Task: estimate the r2SCAN meta-GGA result for AsSSc2(11-20) (space group R-3m, No. 166) (5.6 Å film).
Answer: surface energy γ 1.32 J/m^2

Task: estimate the HSEsol result for Hf4InSn(101) (space group P4/mcc, No. 124) (8.6 Å film).
Answer: DOS near E_F (about ±0.2 eV) 0.548 states/eV per atom

Task: estimate the PBEsol+DMFT result for Ca3Cu2Mn2Sb4 (space group P-3m1, No. 164).
Answer: largest screened d-shell local moment in the paramagnetic phase 3.849 Bohr magnetons and maximum instantaneous local moment of a d shell 3.944 Bohr magnetons

Task: estimate the HSE06 hybrid DFT result for AlTi5Zn2(100) (space group I4/mmm, No. 139) (9.9 Å film).
Answer: calculated electronic band gap 0.00 eV

Q: What does DFT (PBEsol) give for Mn2SiTa(110) (space group Fm-3m, No. 225) (8.2 Å film)?
A: The DOS near E_F (about ±0.2 eV) is 0.725 states/eV per atom, the spin polarization around the Fermi energy is -24.37 % and the largest local spin magnetic moment μ_spin is 1.774 Bohr magnetons.

Q: What does r2SCAN meta-GGA give for C5Nb2Ta4(110) (space group C2/m, No. 12) (4.5 Å film)?
A: The DOS near E_F (about ±0.2 eV) is 0.682 states/eV per atom.

Q: What does DFT-LDA give for the (010) surface of CaYIr2Ga (space group Imm2) (8.6 Å film) (remark: doubtful)?
A: The DOS near E_F (about ±0.2 eV) is 0.500 states/eV per atom.

Task: estimate the HSE06 hybrid DFT result for the (110) surface of Ta5W4Pt (space group P4/mmm) (9.1 Å film) (remark: doubtful: it includes the strain energy of another functional's geometry).
Answer: surface energy γ 2.95 J/m^2

Q: What does HSE06+D3(BJ) give for aluminum on the tin site (next to 4 S and 2 Se) in Hf2S7SeSn2 (space group Pm, No. 6) (1 in 4) (remark: doubtful: it includes the strain energy of another functional's geometry)?
A: The substitution energy E_sub is -0.52 eV.

Q: What does DFT (PBEsol) give for Co8Fe2MnNi(010) (space group Cmm2, No. 35) (15.7 Å film)?
A: The total magnetic moment per atom is 1.70 Bohr magnetons per atom.

Q: What does PBEsol+DMFT give for Fe3Pd2Pt2Ni2 (space group Cm)?
A: The largest screened d-shell local moment in the paramagnetic phase is 2.807 Bohr magnetons and the maximum instantaneous local moment of a d shell is 2.959 Bohr magnetons.

Task: estimate the HSE06 hybrid DFT result for a neutral vacancy on the phosphorus sublattice (5-fold site) in CuNi4P3Y2 (space group P-4m2, No. 115) (40-atom cell, from the pure elements) (remark: doubtful: it includes the strain energy of another functional's geometry).
Answer: E_f 2.81 eV

Q: What does r2SCAN meta-GGA give for phosphorus on the tin site in LiNbO3-type zinc metastannate (1 in 8)?
A: The cell parameter a is 5.237 angstrom, the cell length c is 13.96 angstrom, the doped-site bond distance d_avg, averaged over the 6 nearest neighbours is 1.784 angstrom and the relative change in mean atomic volume is -1.701 %.

Task: estimate the DFT (PBEsol) result for Ba6IrO2(010) (space group C2/m, No. 12) (8.7 Å film).
Answer: DOS near E_F (about ±0.2 eV) 0.623 states/eV per atom

Task: estimate the r2SCAN meta-GGA result for Al2B6Fe6Ga (space group C2/m, No. 12).
Answer: ρ 6.380 g/cm³, nearest-neighbor distance averaged over all atoms 1.999 angstrom, cell parameter a 6.430 angstrom, unit-cell parameter b 10.92 angstrom, cell length c 4.078 angstrom and conventional-cell β 107.9 degrees

Q: What does HSE06 hybrid DFT give for bismuth on the arsenic site (site 1 of 2) in AsRuSe (space group P21, No. 4) (1 in 12) (remark: doubtful: it includes the strain energy of another functional's geometry)?
A: The substitution energy E_sub is 1.53 eV.

Task: estimate the r2SCAN+SOC result for Ba4Ru4As3P (space group I4mm).
Answer: DOS near E_F (about ±0.4 eV) 0.602 states/eV per atom and mixing energy relative to BaRuP and BaRuAs in the P4/nmm structure 0.590 meV per atom

Q: What does r2SCAN meta-GGA give for Ag2BaSn2(100) (space group I4/mmm, No. 139) (7.2 Å film)?
A: The work function Φ is 3.72 eV.

Task: estimate the DFT (PBEsol) result for arsenic on the tellurium site (next to 3 Hf) in a sheet of Hf3Te8Ti (1 in 24).
Answer: substitution energy E_sub 0.70 eV

Task: estimate the EAM (force field) result for Ag3Pd3Pt2 (space group Amm2, No. 38).
Answer: Voigt–Reuss–Hill shear modulus 48.31 GPa, Young's modulus (Voigt–Reuss–Hill average) 131.9 GPa, maximum zone-centre phonon frequency ω_max of the modelled cell 207.6 cm^-1, mixing energy relative to Pt5Ag3 and Pd5Ag3 in the Amm2 structure 31.14 meV per atom, Poisson's ratio ν_H in the Hill approximation 0.365 and polycrystalline longitudinal sound velocity 4.027 km/s

Task: estimate the HSE06+D3 result for arsenic on the antimony site in tetradymite-type Sb2SeTe2 (7.14% As).
Answer: calculated largest spacing between adjacent energy levels near the Fermi level 0.344 eV and calculated E_LUMO − E_HOMO 0.344 eV
In the lab, undoped Sb2SeTe2 (R-3m) shows a band gap of 0.34 eV (296 K, optical transmission).

Q: What does r2SCAN meta-GGA give for cadmium on the ruthenium site in WC-type ruthenium monoboride (1 in 18)?
A: The cell parameter a is 2.891 angstrom, the cell length c is 2.842 angstrom, the doped-site bond distance d_avg, averaged over the 6 nearest neighbours is 2.348 angstrom and the relative change in mean atomic volume is 2.021 %.

Task: estimate the r2SCAN meta-GGA result for Au substituting for Cu in Ti2CuH2 (space group I4/mmm) (1 in 5).
Answer: substitution energy E_sub -0.53 eV

Task: estimate the PET-MAD-S 1.6 (machine-learned potential) result for BiPSnZn (space group Cc, No. 9).
Answer: θ_D^el 225.6 K